DFT results

A15 Mo$_3$Si by r²SCAN+rVV10 -> compression modulus 270 GPa
kesterite ZnCu$_2$GeSe$_4$ by r²SCANh -> atomic volume 21.7 Å³/atom [lab value: ZnCu2GeSe4 (I-42m): volume = 21.73 Å³/atom (diffraction)]
Ga$_3$CuK$_2$Se$_6$ [C2/c] by PBEsol -> unit-cell parameter a 10.996 Å, length of lattice vector b 11.013 Å, cell parameter along the c axis 20.739 Å
V$_3$BiPb$_3$O$_{12}$ [Cc] by HSEsol -> formation enthalpy -1.98 eV/atom
CrB [Cmcm] by HSE06 -> formation enthalpy -0.10 eV/atom [lab value: formation enthalpy = -75.4 kJ/mol, or -0.391 eV/atom (orthorhombic)]
CdTmCsTe$_3$ [Cmcm], r2SCAN+rVV10 optimized structure by an optimally tuned hybrid (remark: 4f levels left out) -> computed band-gap energy 2.76 eV [lab value: band gap = 2.01 eV (orthorhombic)]
AlCaSiN$_3$ [Cc] by PBE+D3 -> computed minimum direct energy gap 3.43 eV [lab value: AlCaSiN3 (alloy, Cmc21): band gap = 5.0 eV]
delta′-Al$_3$Li [Pm$\bar{3}$m] by optB88-vdW -> unit-cell parameter a 4.033 Å [lab value: a = 4.01 Å (δ' (L12))]
Sc5Si3 [P63/mcm] by optB86b-vdW -> atomic volume 19.3 Å³/atom
CrB-type NiB by revTPSS -> unit-cell parameter a 2.883 Å, length of lattice vector b 7.326 Å, cell parameter along the c axis 2.961 Å [lab value: a = 2.93 Å (oC8, on the paper's own axes)]
trigonal Se [P3$_2$21] by r²SCAN+rVV10 -> unit-cell parameter a 4.296 Å, cell parameter along the c axis 5.037 Å [lab value: a = 4.36, c = 4.95 Å (gray (hexagonal))]
Sn$_3$MgCs$_2$Se$_8$ [P2$_1$2$_1$2$_1$] by PBE -> unit-cell parameter a 8.083 Å, length of lattice vector b 13.764 Å, cell parameter along the c axis 18.862 Å [lab value: a = 7.905, b = 12.766, c = 18.474 Å (293 K, diffraction, on the paper's own axes)]
FeTe$_2$O$_5$Br [P2$_1$/c] by r²SCAN+rVV10 -> atomic volume 16.6 Å³/atom [lab value: volume = 16.67 Å³/atom (291 K, diffraction)]
rock-salt NaBr [Fm$\bar{3}$m], r2SCAN+rVV10 optimized structure by DD-r²SCANH with spin-orbit coupling -> computed minimum direct energy gap 7.19 eV [lab value: band gap = 7.5 eV (NaCl structure)]
chalcopyrite AgGaSe2 [I-42d] by optB86b-vdW -> G (polycrystalline average) 13.7 GPa, polycrystalline Young's modulus E 38.0 GPa, isotropic transverse contraction ratio 0.383, C$_{11}$ 70.4 GPa, C$_{12}$ 46.7 GPa, C$_{13}$ 47.5 GPa [lab value: C11 = 80.1 GPa (inelastic neutron scattering), C12 = 51.6 GPa (inelastic neutron scattering), C13 = 52.6 GPa (inelastic neutron scattering)]
chalcopyrite InCuS$_2$ by r²SCAN0 -> atomic volume 21.2 Å³/atom [lab value: volume = 21.04 Å³/atom (diffraction)]
wurtzite CdSe by vdW-DF2 -> formation enthalpy -0.61 eV/atom [lab value: formation enthalpy = -147.1 kJ/mol (α, 298.15 K, third-law evaluation, Knudsen effusion vapour pressure)]
CsOH [Cmc2$_1$] by PBE0 -> atomic volume 19.1 Å³/atom
Cr3C2 [Pnma] by BEEF-vdW -> C$_{33}$ 492 GPa, C$_{44}$ 231 GPa, C$_{66}$ 241 GPa
demicheleite-(Br) (BiSBr), r2SCAN+rVV10 optimized structure by an optimally tuned hybrid with spin-orbit coupling -> computed band-gap energy 2.22 eV [lab value: optical gap = 1.96 eV (optical absorption)]
bismuthinite (Bi$_2$S$_3$) by HSE06 (remark: the highest polar mode's) -> ν$_{TO}$(Γ) 314 cm^-1
B$_6$P [R$\bar{3}$m] by RPBE -> unit-cell parameter a 6.026 Å, cell parameter along the c axis 11.932 Å [lab value: a = 5.984, c = 11.85 Å (boron carbide type, 300 K, X-ray diffraction)]
gamma AlTi by optB88-vdW -> compression modulus 115 GPa [lab value: AlTi (γ, P4/mmm): bulk modulus = 111 GPa]
alpha-NbO2 [I41/a] by HSEsol -> Debye temperature 606 K [lab value: Debye temperature = 596 K (low-temperature phase (distorted rutile), from elastic constants)]